First-principles data

Formula & Space group & System & Theory & Remark & Result & lab value \\
\hline
In$_6$Al$_2$O & Fm$\bar{3}$m, no. 225 & - & r2SCAN meta-GGA & - & frequency of the lowest Γ-point optical mode (negative values denote imaginary frequencies) -44.66 cm^-1 & - \\
Ni$_8$As$_2$P & C2/m, no. 12 & (001) in-plane biaxial strain of +1.6%, no out-of-plane cell relaxation & SOGGA & - & density of states within about 0.4 eV of the Fermi energy 0.617 states/eV per atom & - \\
TiRu & Imma, no. 74 & - & DFT (PBEsol) & - & cell volume per atom 14.3 Å³/atom & TiRu (Pm-3m): volume 14.42 Å³/atom (diffraction) \\
Mg$_2$HgCdTe$_4$ & P3m1, no. 156 & - & SevenNet-0 (machine-learned potential) & - & bulk elastic modulus 36 GPa & - \\
TiZnCd2 intermetallic & P4/mmm & keeping the TiZnIn2 lattice & WC & - & density of states within about 0.2 eV of the Fermi energy 0.944 states/eV per atom; avg. Fermi velocity v$_F$ 3.136 10⁵ m/s; maximum site-projected spin moment 0.001 μB & - \\
Sr$_2$Ti$_2$O$_5$ & Pmmm, no. 47 & - & r2SCAN meta-GGA & - & ΔH$_f$ -3.24 eV atom⁻¹ & - \\
FePd$_7$ & Fm$\bar{3}$m, no. 225 & +1.5% biaxial strain parallel to (110) & DFT-LDA & - & net spin moment 0.62 μB per atom & - \\
LiSr4TaNb2O12 & I4/mmm & - & DFT (PBEsol) & - & computed band gap 2.43 eV & - \\
Cd3MgSe4 & R3m & - & DFT (PBEsol) & - & harmonic mean of the directional hole effective masses 0.221 m_0; G$_H$ 15.26 GPa; Hill-averaged Young's modulus 41.61 GPa; C$_{11}$ 76.32 GPa; C$_{12}$ 40.75 GPa & - \\
BaGa$_2$GeO$_6$ & R$\bar{3}$, no. 148 & - & r2SCAN meta-GGA & - & G$_H$ 52.34 GPa; Hill-averaged Young's modulus 136.6 GPa; C$_{11}$ 276.3 GPa; C$_{12}$ 92.18 GPa; C$_{13}$ 39.04 GPa & - \\
Co$_3$BSn & Pm$\bar{3}$m, no. 221 & shear strain of +2.25% between the [001] and [110] directions & PBEsol+DMFT & - & maximum PM-phase persistent d-shell moment 0.217 μB; largest instantaneous d-shell magnetic moment 1.400 μB; quasiparticle mass enhancement 1.584 & - \\
Ta6CrOsRu4 & Immm & at 6 GPa & optB86b-vdW & - & density of states within about 0.4 eV of the Fermi energy 0.893 states/eV per atom & - \\
C$_7$H$_5$As & Pc, no. 7 & - & PET-OMAD-S+D3(BJ) (machine-learned potential) & - & cell volume per atom 11.6 Å³/atom & - \\
Bi$_2$S$_2$Se & R3m, no. 160 & - & r²SCAN+D3(BJ) & without LO-TO splitting & highest Γ-point phonon frequency 257 cm^-1 & - \\
Sb$_5$GaP$_5$As & Pmm2, no. 25 & - & DFT (PBEsol) & - & cell volume per atom 26.0 Å³/atom & - \\
Ag7Cu & P4/mmm & +2% biaxial strain in the (110) plane & vdW-DF-cx & - & density of states within about 0.2 eV of the Fermi energy 0.284 states/eV per atom & - \\